First-principles data

[PBEsol] Hg2CuTi-type Ti₂CoGe (remark: without LO-TO splitting): highest zone-center phonon frequency = 282 cm-1
[PET-OMAD-S (machine-learned potential)] hexagonal SnCuP (space group P6̄2m) (remark: without LO-TO splitting): highest zone-center phonon frequency = 252 cm-1
[r2SCAN] monoclinic GeSiCSn (space group Cc) (remark: without LO-TO splitting): highest zone-center phonon frequency = 728 cm-1
[PET-OMAD-S (machine-learned potential)] YZnGa (space group P63mc), at 12 GPa (remark: without LO-TO splitting): highest zone-center phonon frequency = 257 cm-1
[MACE-MPA-0 (machine-learned potential)] LaVO4 (space group I41/a) (remark: without LO-TO splitting): highest zone-center phonon frequency = 800 cm-1; vs experimental value: LaVO4 (monazite, P21/c): highest zone-centre phonon 881 cm⁻¹ (infrared)
[r2SCAN] Zn2GeO4 (space group I-42d), at 9 GPa (remark: without LO-TO splitting): highest zone-center phonon frequency = 801 cm-1; vs experimental value: Zn2GeO4 (R-3) at ambient pressure: highest zone-centre phonon 802 cm⁻¹ (micro-Raman)
[PET-OMAD-S (machine-learned potential)] tetragonal Al₂Se₂Te (space group I4₁md) (remark: without LO-TO splitting): highest zone-center phonon frequency = 425 cm-1
[HSE06] tetragonal CsMg₄PAs₂ (space group P4/mmm), (100) biaxial strain, ε∥ = +2%, ε⊥ = 0 (remark: without LO-TO splitting): highest zone-center phonon frequency = 317 cm-1